According to DFT-LDA, TaPd2Al (space group Cmmm) has an electronic density of states near the Fermi level (within about 0.4 eV) of 0.599 states/eV per atom.

At the GGA-PBEsol level, BaSr2La3N3O3 (space group Cm) (remark: doubtful: it relaxed to a cell whose proportions differ from the given one's by over 8%) shows a formation energy from the elements of -2.02 eV atom⁻¹.

According to HSE06 hybrid DFT, ordered Sn0.5Ge0.25Si0.25 (space group Pmm2) (under 1 GPa) has a theoretical band gap of 0.00 eV.

At the HISS level, Ba4CoCuO6 (space group C2/m) shows a largest atomic spin magnetic moment of 1.809 μ_B.

According to HSE06 hybrid DFT, BaPb2I6 (space group R-3m) has a theoretical lowest direct band-gap energy E_dir of 3.044 eV.

According to r2SCAN meta-GGA, Hg3SnSeTe3 (space group P4/mmm) (on the lattice of Pb3SnSeTe3) has an average nearest-neighbor distance ⟨d_NN⟩ of 2.988 angstrom and a ⟨d⟩ from the Hg site to its 6 NNs of 3.185 angstrom.

At the SCAN level, Mo3Ag (space group Cmmm) shows a formation energy from the elements of 0.26 eV atom⁻¹.

At the r2SCAN meta-GGA level, hexagonal close-packed Os shows an atomic volume of 14.0 A^3/atom. Experimentally, it has a volume of 13.99 Å³/atom (diffraction).

According to DFT-LDA, Ga2SSe2 (space group Imm2) (remark: doubtful) has a directional harmonic mean hole mass ⟨1/m_h*⟩⁻¹ of 0.954 mₑ.

According to AM05, NbPd (space group P4/nmm) has an electronic density of states near the Fermi level (within about 0.2 eV) of 0.787 states/eV per atom and a mean Fermi velocity ⟨v_F⟩ of 3.620 10⁵ m/s.

At the GGA-PBEsol level, Li2ZnThTe4 (space group P2/m) shows a directional harmonic mean hole mass ⟨1/m_h*⟩⁻¹ of 0.424 mₑ.

According to r2SCAN meta-GGA, Ti6C (space group P-31m) (in the Ti6N lattice) (remark: without LO-TO splitting) has an ω_max(Γ) of 611 1/cm.

According to TM, wurtzite CdSe (space group P63mc) has an atomic volume of 28.5 A^3/atom. In experiments on CdSe (P63mc), the volume is 28.05 Å³/atom (diffraction).

According to r2SCAN meta-GGA, Li2TlSbO4 (space group I-42m) has an atomic volume of 14.3 A^3/atom.

At the r2SCAN-L level, SrAu4In (space group F-43m) shows an electronic density of states near the Fermi level (within about 0.2 eV) of 0.574 states/eV per atom.

According to PET-OMat-S (machine-learned potential), 6H-SiC (space group P63mc) (at 5 GPa) has an average κ_L at 300 K of 374.9 W/mK, a phonon thermal conductivity κ_ph in the plane normal to c at 300 K of 416.1 W/mK, a c-axis component of the lattice thermal conductivity tensor at 300 K of 292.3 W/mK and a κ_l,avg (300 K, no isotope scattering) of 423.8 W/mK. In the lab, SiC (6H, P63mc) at ambient pressure shows a thermal conductivity of 4.9 W/(cm K) (300 K), a thermal conductivity of 4.9 W/(cm K) (in the basal plane, 298 K) and a thermal conductivity of 273 W/(m K) (single crystal, along c, 300 K, semi-insulating).

According to r2SCAN meta-GGA, CsCaCl3 (space group P4/mbm) (remark: doubtful) has a theoretical band gap of 6.14 eV.

At the HSE06 hybrid DFT level, SrAgZn (space group Imm2) shows an electronic density of states near the Fermi level (within about 0.2 eV) of 0.485 states/eV per atom.

At the GGA-PBEsol level, AlPN2 (space group P-4m2) (in the AlBN2 lattice) shows an electronic density of states near the Fermi level (within about 0.2 eV) of 0.352 states/eV per atom and a mean Fermi velocity ⟨v_F⟩ of 5.925 10⁵ m/s.

At the r2SCAN+rVV10 level, WRe2O8 (space group P-3m1) (remark: doubtful) shows a formation energy from the elements of -1.67 eV atom⁻¹.

According to DFT-LDA, CsKH2I4 (space group I422) has a bulk modulus B_0 of 14 GPa.

According to DFT-LDA, CdSnSe (space group P3m1) has a theoretical band gap of 0.00 eV.

At the GGA-PBEsol level, BaCaZnBi2 (space group Cmc21) (under biaxial strain of +1.5% in the (001) plane) shows a ΔE vs. the undeformed cell of 3.700 meV per atom and an average in-plane stress (σ_xx + σ_yy)/2 (tensile > 0) of 1.238 GPa.

At the PET-OMat-S (machine-learned potential) level, CdAs2 (space group I4122) (under biaxial strain of -4.5% in the (110) plane) shows an atomic volume of 25.1 A^3/atom.